Computed values

crystal  symmetry  case  theory  remark  result  experiment
Pt3Rh  P-6m2  lattice fixed to that of Pt3Au  GGA-PBEsol  -  density of states within about 0.2 eV of the Fermi energy 1.881 states/eV per atom; Fermi-surface average of v_F 2.999 10⁵ m/s; spin polarisation near the Fermi level 1.60 %; largest single-site spin moment (m_max) 0.322 Bohr magnetons; orientationally averaged unscreened plasma frequency 6.196 eV; ab-plane unscreened plasma frequency 6.896 eV  -
GeO4Pb  P2_1/c  -  BEEF-vdW  -  atomic volume 11 Å3/atom  -
Mn3Ni  Pm-3m  -  optB86b-vdW  doubtful  atomic volume 10 Å3/atom  -
La2SnTe  R-3m  -  PET-OMat-S (machine-learned potential)  -  heat of formation -1.2 eV atom⁻¹  -
InO2Sn  R-3m  -  GGA-PBEsol  -  elastic stiffness constant C33 285.3 GPa; elastic stiffness constant C44 26.19 GPa; orientationally averaged unscreened plasma frequency 5.548 eV; ab-plane unscreened plasma frequency 6.618 eV; c-axis unscreened plasma energy 2.176 eV; (ρλ)_avg over directions 18.96 10⁻¹⁶ Ω m²  -
AgInAt4  I-4  -  LDA  -  lowest q = 0 optical phonon frequency ν_opt (minus sign if imaginary) 22.04 1/cm  -
ordered PdGe0.5Si0.5  Pmc2_1  -  r²SCAN  -  density of states within about 0.2 eV of the Fermi energy 0.230 states/eV per atom  -
Pd2ReTi3  P4/mmm  -  r2SCAN+rVV10  -  atomic volume 15 Å3/atom  -
PbGeTe4  I422  +0.5% biaxial strain in the (001) plane  HSE  -  lowest q = 0 optical phonon frequency ν_opt (minus sign if imaginary) -109.3 1/cm  -
ordered Sr0.75Ca0.25Se2  P2  uniaxially strained by +2.4% along [001]  GGA-PBEsol  -  calculated minimum direct band gap 0.378 eV  -
In6NP2As3  P3m1  +2% biaxial strain in the (0001) plane, other dimensions held  PET-OMAD-S (machine-learned potential)  without LO-TO splitting  highest optical phonon frequency at Γ 491 1/cm  -
calcium hexafluorotitanate  Fm-3m  -  GGA-PBEsol  -  atomic volume 17 Å3/atom  CaTiF6 (R-3m): volume 16.99 Å³/atom (diffraction)
MoN6Ta5  Imm2  -  r²SCAN  -  atomic volume 11 Å3/atom  -
V2Au  C2/m  -1.6% uniaxial strain along [001]  HSE  -  density of states within about 0.2 eV of the Fermi energy 0.627 states/eV per atom; ΔE vs. the undeformed cell 1.340 meV atom⁻¹; uniaxial stress (+ tensile, − compressive) -2.019 GPa  -
Al2Bi3Ga  Imm2  -  r²SCAN  -  heat of formation 0.0 eV atom⁻¹  -
ordered Mg1.5Zn0.5SiO4  P-3m1  -  GGA-PBEsol  -  long-wavelength refractive index n_∞ averaged over polarisation directions 1.772; double refraction (n_e − n_o) -0.030  -
KLi2P  R-3m  -  PBEsol+D3  doubtful: it includes the strain energy of another functional's geometry  heat of formation -0.6 eV atom⁻¹  -
InSc2Zr  P4/mmm  under biaxial strain of +1% in the (001) plane  GGA-PBEsol  without LO-TO splitting  highest optical phonon frequency at Γ 214 1/cm  -
ZnTe  F-43m  -  TPSS  -  atomic volume 29 Å3/atom  volume 28.22 Å³/atom (diffraction)
Ag5Sn  P-62m  -  GGA-PBEsol  -  compression modulus 107 GPa  -
K2NiF4-type dicalcium silicate  -  strained +1.5% in shear between [001] and [100]  r²SCAN  -  lowest q = 0 optical phonon frequency ν_opt (minus sign if imaginary) 201.9 1/cm  -
Ti3Ge  Pm-3n  -  SevenNet-l3i5 (machine-learned potential)  without LO-TO splitting  highest optical phonon frequency at Γ 278 1/cm  -
C4TaTi2V3  C2  -  PET-OMat-S (machine-learned potential)  -  G_H 119.0 GPa; Young's modulus (Voigt–Reuss–Hill average) 296.0 GPa; maximum zone-centre vibrational frequency of the computational cell 737.2 1/cm; energy relative to the composition-weighted average of TiTa2C2 and TiV2C2 in their Immm forms 18.92 meV atom⁻¹; ν_VRH 0.243; longitudinal sound speed in the polycrystalline material 7.162 km/s  -
MgLa2O4  Cmce  -  GGA-PBEsol  -  atomic volume 14 Å3/atom  -